[EAM (force field)] Ag3NiAl4 in R-3m (remark: doubtful: it relaxed to a cell whose proportions differ from the given one's by over 8%): atomic volume = 16.1 Å3/atom
[PBE+D3] zinc-blende GaP in F-43m, (110) surface, 7.7 Å film: electron affinity (EA) = 4.12 eV [measured: electron affinity 3.74 eV ((110) face, photoemission ionisation energy less the band gap)]